With DFT-r2SCAN, we obtain for CsBr [#225] (using the CsCl cell parameters) an average nearest-neighbor distance of 3.502 angstrom and an average of the 6 shortest interatomic distances from the Br site of 3.502 angstrom. Calculations on LaNiGa₂ [#65] (at 9 GPa) with DFT-PBEsol yield a V/N of 17.7 Å^3/atom. With DFT (LDA), we obtain for ZrTiO₄ [#119] (ε_biax = +2% in the (001) plane) (remark: without LO-TO splitting) a highest Γ-point phonon frequency of 637 cm-1. As measured, unstrained ZrTiO4 (zirconium titanate, Zr/Ti disordered, Pbcn) has a highest zone-centre phonon of 790 cm⁻¹ (powder, Raman spectroscopy). With rVV10, we obtain for Mn3Co3Pt2 [P4mm] (-1% biaxial strain in the (001) plane) (remark: not the ground state) a calculated band gap of 0.00 eV. Calculations on SrLaFe₂O₆ [#123] (ferromagnetically ordered) with DFT-PBEsol yield a V/N of 11.0 Å^3/atom. Calculations on CaSrO4 [C2/m] with PBEsol+D3 (remark: doubtful: it includes the strain energy of another functional's geometry) yield a formation energy per atom of -2.16 eV/atom. With MS2, we obtain for CoPtGeSi [Pmm2] a net magnetic moment μ of 0.15 μB per atom. With rev-vdW-DF2, we obtain for WMoSe2Te2 [Pm] (+2% uniaxial strain along [100]) a maximum first-shell bond length around selenium of 2.707 angstrom and an average lateral strain of -0.644 %. With DFT-PBEsol, we obtain for delafossite CuAlO₂ [#166] a calculated band gap of 1.94 eV. Calculations on spinel CdAl₂Se₄ with PET-OMat-S (machine-learned potential) yield a bulk modulus B of 64 GPa. In the lab, CdAl2Se4 (tetragonal, chalcopyrite type, I-4) shows a bulk modulus of 52.1 GPa (80 K, Birch-Murnaghan fit). With DFT-PBEsol, we obtain for YScO3 [P3m1] a lowest ω_opt(Γ) (< 0 if imaginary) of 158.2 cm-1 and a direction-averaged optical dielectric constant of 4.830. Calculations on Ga₃P₂As [#44] (+2.4% axial strain in the [001] direction) with PET-OMAD-S+D3(BJ) (machine-learned potential) yield a ΔE vs. the undeformed cell of 2.877 meV atom⁻¹ and a σ (uniaxial, tension positive) of 1.977 GPa.